NbW<sub>2</sub>MoS<sub>8</sub> in P-6m2 by PBE+D3(BJ) -> unit-cell edge length a 3.188 Å, cell parameter along the c axis 24.06 Å, theoretical density 6.377 g/cm³, mean nearest-neighbour distance 2.419 Å
SiGe in P-3m1, +4.5% biaxial strain in the (0001) plane, other dimensions held by Tersoff (force field) (remark: without LO-TO splitting) -> highest optical phonon frequency at Γ 434 cm^-1 [experiment: Si0.5Ge0.5 (diamond-type random alloy, Fd-3m): highest zone-centre phonon = 490 cm⁻¹ (film, 300 K, Raman scattering)]
Tl<sub>2</sub>SnCl<sub>6</sub> in Fm-3m by PBE0@PBE -> computed direct band gap 4.543 eV
W2Mo2S7Te in P3m1, +0.75% biaxial strain in the (0001) plane by PBE+D3(BJ) -> mean atomic volume 18.3 A^3/atom